First-principles data

Within r²SCAN+U, tetragonal BaWO4 (temperature: 300) is found to have a phonon thermal conductivity κ_ph in the direction where it is highest, from the Boltzmann equation with r2SCAN+U at 300 K of 2.68 W/mK, a directionally averaged isotopically pure lattice thermal conductivity κ_lat at 300 K from the Boltzmann transport equation with r²SCAN+U of 2.57 W/mK, a four-phonon contribution to the total scattering rate of heat-carrying phonons at 300 K (BTE, r2SCAN+U) of 8.9 %, a MFP above which phonons contribute half of κ_L at 300 K from the Boltzmann transport equation with r²SCAN+U of 20.3 nm, a r2SCAN+U phonon thermal conductivity in the a direction at 300 K from Boltzmann transport theory of 2.68 W/mK and a lattice contribution to the thermal conductivity along b at 300 K (Peierls–Boltzmann equation, r2SCAN with a Hubbard U correction) of 2.68 W/mK. Experimentally, it has a thermal conductivity of 2.324 W/(m K) (single crystal, in the basal plane, 323.15 K, laser flash diffusivity with measured specific heat and density).
2H-BaNiO3 (temperature: 300) was studied in r²SCAN+U+rVV10, where its phonon thermal conductivity κ_ph in the direction where it is highest, from the Boltzmann equation with r2SCAN+U at 300 K equals 44.13 W/mK, its directionally averaged isotopically pure lattice thermal conductivity κ_lat at 300 K from the Boltzmann transport equation with r²SCAN+U equals 17.95 W/mK, its four-phonon contribution to the total scattering rate of heat-carrying phonons at 300 K (BTE, r2SCAN+U) equals 15.3 %, its MFP above which phonons contribute half of κ_L at 300 K from the Boltzmann transport equation with r²SCAN+U equals 21.4 nm, its r2SCAN+U phonon thermal conductivity in the a direction at 300 K from Boltzmann transport theory equals 3.29 W/mK and its lattice contribution to the thermal conductivity along b at 300 K (Peierls–Boltzmann equation, r2SCAN with a Hubbard U correction) equals 3.29 W/mK.
Within r²SCAN+U, Ba3Ni2O6 (R-3c) (temperature: 300) (remark: without scattering by spins) is found to have a phonon thermal conductivity κ_ph in the direction where it is highest, from the Boltzmann equation with r2SCAN+U at 300 K of 3.30 W/mK, a directionally averaged isotopically pure lattice thermal conductivity κ_lat at 300 K from the Boltzmann transport equation with r²SCAN+U of 3.19 W/mK, a r2SCAN+U phonon thermal conductivity in the a direction at 300 K from Boltzmann transport theory of 3.11 W/mK, a lattice contribution to the thermal conductivity along b at 300 K (Peierls–Boltzmann equation, r2SCAN with a Hubbard U correction) of 3.11 W/mK and a lattice thermal conductivity along the c axis at 300 K (BTE, r2SCAN+U) of 3.30 W/mK.
2H-AgCoO2 (P63/mmc) (temperature: 300) was studied in r²SCAN+U, where its phonon thermal conductivity κ_ph in the direction where it is highest, from the Boltzmann equation with r2SCAN+U at 300 K equals 99.73 W/mK, its directionally averaged isotopically pure lattice thermal conductivity κ_lat at 300 K from the Boltzmann transport equation with r²SCAN+U equals 82.83 W/mK, its four-phonon contribution to the total scattering rate of heat-carrying phonons at 300 K (BTE, r2SCAN+U) equals 9.2 %, its MFP above which phonons contribute half of κ_L at 300 K from the Boltzmann transport equation with r²SCAN+U equals 101.6 nm, its r2SCAN+U phonon thermal conductivity in the a direction at 300 K from Boltzmann transport theory equals 99.73 W/mK and its lattice contribution to the thermal conductivity along b at 300 K (Peierls–Boltzmann equation, r2SCAN with a Hubbard U correction) equals 99.73 W/mK.
Within r²SCAN+U, NaCuO2 (C2/m) (temperature: 300) is found to have a phonon thermal conductivity κ_ph in the direction where it is highest, from the Boltzmann equation with r2SCAN+U at 300 K of 41.26 W/mK, a directionally averaged isotopically pure lattice thermal conductivity κ_lat at 300 K from the Boltzmann transport equation with r²SCAN+U of 19.23 W/mK, a four-phonon contribution to the total scattering rate of heat-carrying phonons at 300 K (BTE, r2SCAN+U) of 13.2 %, a MFP above which phonons contribute half of κ_L at 300 K from the Boltzmann transport equation with r²SCAN+U of 25.9 nm, a r2SCAN+U phonon thermal conductivity in the a direction at 300 K from Boltzmann transport theory of 6.09 W/mK and a lattice contribution to the thermal conductivity along b at 300 K (Peierls–Boltzmann equation, r2SCAN with a Hubbard U correction) of 41.26 W/mK.
Within r²SCAN+U, PtTiO4 (I41md) (temperature: 300) is found to have a phonon thermal conductivity κ_ph in the direction where it is highest, from the Boltzmann equation with r2SCAN+U at 300 K of 21.03 W/mK, a directionally averaged isotopically pure lattice thermal conductivity κ_lat at 300 K from the Boltzmann transport equation with r²SCAN+U of 18.24 W/mK, a four-phonon contribution to the total scattering rate of heat-carrying phonons at 300 K (BTE, r2SCAN+U) of 5.1 %, a MFP above which phonons contribute half of κ_L at 300 K from the Boltzmann transport equation with r²SCAN+U of 73.0 nm, a r2SCAN+U phonon thermal conductivity in the a direction at 300 K from Boltzmann transport theory of 16.72 W/mK and a lattice contribution to the thermal conductivity along b at 300 K (Peierls–Boltzmann equation, r2SCAN with a Hubbard U correction) of 16.72 W/mK.
MgNiO2 (R-3m) (temperature: 300) was studied in r²SCAN+U (remark: without scattering by spins), where its phonon thermal conductivity κ_ph in the direction where it is highest, from the Boltzmann equation with r2SCAN+U at 300 K equals 26.81 W/mK, its directionally averaged isotopically pure lattice thermal conductivity κ_lat at 300 K from the Boltzmann transport equation with r²SCAN+U equals 26.67 W/mK, its r2SCAN+U phonon thermal conductivity in the a direction at 300 K from Boltzmann transport theory equals 26.81 W/mK, its lattice contribution to the thermal conductivity along b at 300 K (Peierls–Boltzmann equation, r2SCAN with a Hubbard U correction) equals 26.81 W/mK and its lattice thermal conductivity along the c axis at 300 K (BTE, r2SCAN+U) equals 21.80 W/mK.
Pt2TiO6 (P42/mnm) (temperature: 300) was studied in r²SCAN+U, where its phonon thermal conductivity κ_ph in the direction where it is highest, from the Boltzmann equation with r2SCAN+U at 300 K equals 36.37 W/mK, its directionally averaged isotopically pure lattice thermal conductivity κ_lat at 300 K from the Boltzmann transport equation with r²SCAN+U equals 30.15 W/mK, its four-phonon contribution to the total scattering rate of heat-carrying phonons at 300 K (BTE, r2SCAN+U) equals 3.8 %, its MFP above which phonons contribute half of κ_L at 300 K from the Boltzmann transport equation with r²SCAN+U equals 85.3 nm, its r2SCAN+U phonon thermal conductivity in the a direction at 300 K from Boltzmann transport theory equals 26.62 W/mK and its lattice contribution to the thermal conductivity along b at 300 K (Peierls–Boltzmann equation, r2SCAN with a Hubbard U correction) equals 26.62 W/mK.